First-principles data

| crystal | space group | case | experimental value | theory | remark | result |
|---|---|---|---|---|---|---|
| SrHgPBr | Pmm2 | -1% uniaxial strain along [001] | - | DFT-PBE | without LO-TO splitting | highest-frequency Γ mode without LO–TO splitting 329 cm-1 |
| zinc sulfide (ZnS) | P3m1 | - | ZnS (phase not stated): band gap = 3.8 eV (direct) | PBE0@PBE | - | computed VBM–CBM gap 4.15 eV |
| Sc₂YInO₆ | R3 | +0.5% equibiaxial strain in (0001) | - | DFT (LDA) | - | me* 0.52 m₀ |
| Ge₅SnN₈ | Pm | - | - | PET-OMat-S (machine-learned potential) | without LO-TO splitting | highest-frequency Γ mode without LO–TO splitting 893 cm-1 |
| IrSn₂ | Fm3̄m | 4 GPa | - | optB88-vdW | - | mean density of states in a window of roughly ±0.2 eV centred on EF 0.453 states/eV per atom; average Fermi velocity 7.359 10⁵ m/s |
| Zr₂Al₃C₄ | P6₃/mmc | ε_[112̄0] = +2%, uniaxial | - | DFT-PBE | - | mean density of states in a window of roughly ±0.4 eV centred on EF 0.116 states/eV per atom; E(ε) − E(0) 5.006 meV atom⁻¹; uniaxial stress (+ tensile, − compressive) 6.727 GPa |
| NbWS₄ | - | free-standing 2D crystal | - | DFT-r2SCAN | - | vacuum work function 6.05 eV |
| Ge2N2O | Cmc21 | +1% biaxial strain in the (001) plane | - | PET-OMAD-S (machine-learned potential) | - | E(ε) − E(0) 1.174 meV atom⁻¹; ⟨σ∥⟩ (tension positive) 1.602 GPa |
| AuPtAl₄ | Cccm | - | - | DFT-PBEsol | - | mean density of states in a window of roughly ±0.4 eV centred on EF 0.389 states/eV per atom |
| indium(III) telluride (In₂Te₃) | - | free-standing 2D crystal, biaxial in-plane strain ε = +0.75% | - | DFT (LDA) | - | mean density of states in a window of roughly ±0.2 eV centred on EF 0.413 states/eV per atom; E(ε) − E(0) 0.943 meV atom⁻¹; average in-plane stress (tensile positive) 0.626 N/m |
| K2ClBr | R-3m | - | - | AM05 | - | me* 0.42 m₀ |
| Li₂TaNbO₆ | R3̄ | -1% equibiaxial strain in (0001) | - | DFT-PBEsol | - | orientationally averaged effective hole mass (harmonic average) 1.681 m₀; E(ε) − E(0) 1.959 meV atom⁻¹; ⟨σ∥⟩ (tension positive) -2.533 GPa |
| TlGeN₂ | P6₃/mmc | - | - | MACE-MPA-0 (machine-learned potential) | - | ΔHf 0.87 eV atom⁻¹ |
| Sn3C2Ge | P63mc | - | - | DFT-r2SCAN | doubtful: it includes the strain energy of another functional's geometry | ΔHf 0.71 eV atom⁻¹ |
| A15 trimolybdenum silicide | Pm3̄n | - | volume = 14.61 Å³/atom (diffraction) | DFT-r2SCAN | - | mean atomic volume 14.6 Å³/atom |
| LaZrFe₄Si₄ | C2/m | - | - | DFT-PBE | - | cell parameter a 10.26 angstrom; unit-cell edge length b 3.962 angstrom; c 7.942 angstrom; mass density 6.297 g/cm3; mean nearest-neighbour (NN) spacing 2.397 angstrom; β (conventional cell) 112.4 deg |